{"compound": "ZnCuO₂", "space_group": "R3m", "system": "In at the Zn position, dopant: In, 14.3%", "method": "r2SCAN meta-GGA", "density of states within about 0.4 eV of the Fermi energy [states/eV per atom]": 0.544}
{"compound": "Hg₂AgAu", "space_group": "Pmm2", "system": "Pd at the Au position, doped with 12.5% palladium, biaxially strained by -1.5% in the ordered crystal's own (001) plane", "method": "DFT (PBE)", "density of states within about 0.4 eV of the Fermi energy [states/eV per atom]": 0.309}
{"compound": "Mg3Zn2O5", "space_group": "Immm", "system": "As substituting for O (site 1 of 3), 20% As", "method": "DFT (PBEsol)", "remark": "doubtful", "cell spin magnetic moment [μB]": 0.111, "maximum spin magnetic moment on a single atom [μB]": 0.054}
{"compound": "Mo₃NaSe₃", "space_group": "P6₃/m", "method": "DFT (PBE)", "calculated electronic gap between occupied and empty levels [eV]": 0.000}
{"compound": "(110)-oriented zinc-blende GaP surface", "system": "thickness t = 11.5 Å", "method": "DFT (PBEsol)", "ionization energy [eV]": 5.30, "expt.": "ionisation energy 6.01 eV ((110) face)"}
{"compound": "InAlCoMn", "space_group": "Imma", "method": "PET-OMat-S (machine-learned potential)", "bulk modulus [GPa]": 109}
{"compound": "Sn2SSe", "space_group": "P21/m", "method": "PBE+rVV10L", "enthalpy of formation [eV per atom]": -0.51}
{"compound": "(11-20)-oriented CuPt-ordered In₀.₅Al₀.₅P surface", "system": "thickness t = 6.0 Å", "method": "PBE+D3(BJ)", "remark": "doubtful: it includes the strain energy of another functional's geometry", "surface energy γ [J/m²]": 1.01}
{"compound": "NiTi", "space_group": "P4/mmm", "method": "DFT (PBE)", "c-axis resistivity–mean free path product [10⁻¹⁶ Ω m²]": 5.114}
{"compound": "GaInAl₂Sb₄", "space_group": "P-42m", "method": "PET-OMAD-S (machine-learned potential)", "bulk modulus [GPa]": 49}
{"compound": "(110)-oriented AlRu₂Nb surface", "space_group": "Fm-3m", "system": "thickness t = 6.6 Å", "method": "r2SCAN meta-GGA", "density of states within about 0.2 eV of the Fermi energy [states/eV per atom]": 0.730}
{"compound": "rhombohedral Cr₂Se₃", "method": "revPBE", "density of states within about 0.4 eV of the Fermi energy [states/eV per atom]": 0.291, "spin polarization ratio near the Fermi energy [%]": 94.73, "maximum spin magnetic moment on a single atom [μB]": 3.225, "expt.": "ordered moment 2.6 μB (for Cr, 6.5 K, quoted from the magnetic structure study of Adachi et al.)"}